First-principles data

[rSCAN] TlCl (thallium(I) chloride) (Fm3̄m): volume = 33 Å³ per atom; vs observed: TlCl (Pm-3m): volume 29.68 Å³/atom (diffraction)